First-principles data

According to EAM (force field), Ru [Im-3m, #229] has a volume per atom of 13.4 Å^3/atom. Experiment gives Ru (P63/mmc) a volume of 13.57 Å³/atom (diffraction).
According to TPSS, rock-salt ScN (ε_biax = -1.5% in the (001) plane) has a volume per atom of 11.2 Å^3/atom. Measurements on unstrained ScN (Fm-3m) find a volume of 10.94 Å³/atom (diffraction).
At the MACE-MPA-0 (machine-learned potential) level, hcp Mn [P63/mmc] shows a volume per atom of 11.0 Å^3/atom. As measured, Mn (I-43m) has a volume of 12.20 Å³/atom (diffraction).
At the GGA-PBEsol level, HfZrNbN3 [Imm2] shows a volume per atom of 11.2 Å^3/atom.
At the PBE+D3(BJ) level, Al2SeS [P-6m2] shows a volume per atom of 22.9 Å^3/atom.
At the GGA-PBE level, α-Ti3C2Si (ε_biax = +1.6% in the (0001) plane) shows a volume per atom of 12.4 Å^3/atom. Measurements on unstrained Ti3C2Si (P63/mmc) find a volume of 11.96 Å³/atom (diffraction).
According to PET-OMat-S (machine-learned potential), RhCu [Cm, #8] has a volume per atom of 13.2 Å^3/atom.
At the GGA-PBEsol level, Ti3Pt3Ge2Si [C222, #21] shows a volume per atom of 17.2 Å^3/atom.
At the GFN1-xTB (tight binding) level, W2S3Se [P3m1, #156] shows a volume per atom of 17.4 Å^3/atom.
At the SevenNet-l3i5+D3(BJ) (machine-learned potential) level, 2H-AgAlO2 (ε_biax = +1.5% in the (0001) plane) shows a volume per atom of 11.4 Å^3/atom. Experiment gives unstrained AgAlO2 (P63/mmc) a volume of 11.09 Å³/atom (diffraction).
According to rigid-ion Morse (force field), TiSn2Si3O12 [P2, #3] has a volume per atom of 16.3 Å^3/atom.
At the rev-vdW-DF2 level, Hg2Si2S3Te3 [C2/m, #12] shows a volume per atom of 25.1 Å^3/atom.